crystal	symmetry	system	theory	remark	result	expt.
Zr2CN	#123	under biaxial strain of -2.4% in the (001) plane	GGA-PBE	-	electronic density of states near the Fermi level (within about 0.2 eV) 0.249 states/eV per atom; average Fermi velocity 8.059 10⁵ m/s; total energy per atom referenced to zero strain 27.84 meV atom⁻¹; avg. in-plane stress (+ = tension) -15.55 GPa	-
Mn2HfTiO6	R3	+1% biaxial strain in the (0001) plane	LDA	-	mean atomic volume 10.7 A^3/atom	-
TiTaCo6	#123	under uniaxial strain of +1.5% in the [100] direction	GGA-PBEsol	-	electronic density of states near the Fermi level (within about 0.2 eV) 1.137 states/eV per atom; total energy per atom referenced to zero strain 1.760 meV atom⁻¹; uniaxial stress (+ tensile, − compressive) 3.541 GPa	-
In2Te5 (diindium pentatelluride)	#87	-	GGA-PBEsol	doubtful	ε(0) 24.7	-
Sn5Ge7	#5	under biaxial strain of +1.5% in the (010) plane	r²SCAN	-	total energy per atom referenced to zero strain 2.743 meV atom⁻¹; avg. in-plane stress (+ = tension) 1.285 GPa	-
ordered Ge1.5Si1.5C	#160	-	revPBE	-	ΔEf 0.49 eV atom⁻¹	-
ordered Hf0.5Zr0.5Se2	#65	-	GGA-PBEsol	-	energy relative to the R-3m phase -116.6 meV atom⁻¹	-
ScN (scandium(III) nitride)	#225	under 16 GPa pressure	GGA-PBEsol	-	unit-cell parameter a 4.369 Å; density 4.696 g/cm^3; average nearest-neighbor distance 2.184 Å; ⟨d⟩ from the N site to its 6 NNs 2.184 Å	ScN (cubic, Fm-3m) at ambient pressure: density 4.21 g/cm³ (theoretical (fully dense) density); ScN (rocksalt, Fm-3m) at ambient pressure: a = 4.502 Å
B2 TiFe	-	+3.6% (001) biaxial strain, out-of-plane dimension fixed	EAM (force field)	-	lowest optical phonon frequency at Γ (imaginary shown as negative) 230.2 cm^-1	-
K2TeOF4	#63	under 20 GPa pressure	r²SCAN	-	theoretical band-gap energy 4.67 eV	-
Pb3HfZrTiO9	#156	under biaxial strain of +1% in the (0001) plane	GGA-PBEsol	-	mean atomic volume 13.7 A^3/atom	-
K2NiF4-type Sr2MoO4	-	under biaxial strain of +1.5% in the (001) plane	GGA-PBEsol	-	out-of-plane strain normal to (001) -1.105 %	-
alpha-SnO	P4/nmm	-	PBE+D3(BJ)	-	unit-cell parameter a 3.838 Å; unit cell dimension c 4.747 Å; density 6.397 g/cm^3; average nearest-neighbor distance 2.243 Å; shortest Sn–neighbor distance in the first coordination shell 2.243 Å; maximum distance from Sn to its first-shell neighbors 2.243 Å	a = 3.849, c = 4.894 Å (296 K, diffraction), density 6.5 g/cm³
GeSi5N8	I-4	-	PET-OMat-S (machine-learned potential)	-	mean atomic volume 10.1 A^3/atom	-
TiMoSe2Te2	#156	-	vdW-DF-cx	doubtful: it includes the strain energy of another functional's geometry	ΔEf -0.62 eV atom⁻¹	-
FeTeSe	Pmn21	+2% biaxial strain in the (001) plane	GGA-PBE	-	unit-cell parameter a 3.834 Å; b-axis lattice constant 5.122 Å; unit cell dimension c 5.990 Å; density 7.408 g/cm^3; average nearest-neighbor distance 2.458 Å; shortest Se–neighbor distance in the first coordination shell 2.428 Å	-